First-principles data

triclinic copper tungstate, Bi_{Cu}, 1 out of 4 by GGA-PBEsol (remark: not the ground state) → largest spin moment on one atom 0.463 μB
W5Cr3N8 (P3m1) by r²SCAN → density of states within about 0.4 eV of the Fermi level 0.397 states/eV per atom, spin polarisation near the Fermi level 18.32 %, largest spin moment on one atom 1.821 μB
Bi12SnO20 (I23) by GGA-PBEsol → shear modulus (Hill average) 33.89 GPa, Young's modulus (Hill average) 85.06 GPa, elastic constant C11 122.5 GPa, elastic constant C12 25.57 GPa
cadmium metastannate (No. 161) by MACE-MPA-0 (machine-learned potential) → lowest optical phonon at the zone centre (negative if imaginary) 89.24 cm⁻¹
CdZn2Te3 (P3m1), Cl substituting for Te (site 1 of 6), 1 in 18 by HSE → calculated widest gap near the Fermi level 1.207 eV, calculated gap between filled and empty levels 0.000 eV
tetragonal germanium dioxide by HISS → calculated widest gap near the Fermi level 5.077 eV, calculated gap between filled and empty levels 5.077 eV; vs experiment: band gap 4.68 eV (rutile, 10 K, optical absorption)
Nb2MoSe6 (No. 12) by r²SCAN+D3(BJ) → formation energy -0.84 eV per atom
Ta3W2Mo3P8 (No. 6), W_{Ta}^× (site 2 of 3), simulation box of 32 atoms by r²SCAN → mean outward shift of the defect site's first shell of neighbours -0.026 Å, largest shift of a host atom 0.028 Å
In4Al5GaAs8Bi2 (No. 5) by r²SCAN → electron effective mass 0.05 electron masses
K3LaF6 (No. 12) by SevenNet-l3i5 (machine-learned potential) → formation energy -3.36 eV per atom
beta-arsenic telluride, Na_{As}, 1 out of 14 by r²SCAN+D3(BJ) (remark: doubtful) → lattice constant c 29.93 Å
K3H2F (No. 71), (100) slab, thickness t = 5.8 Å by GGA-PBEsol → surface energy 0.37 J/m²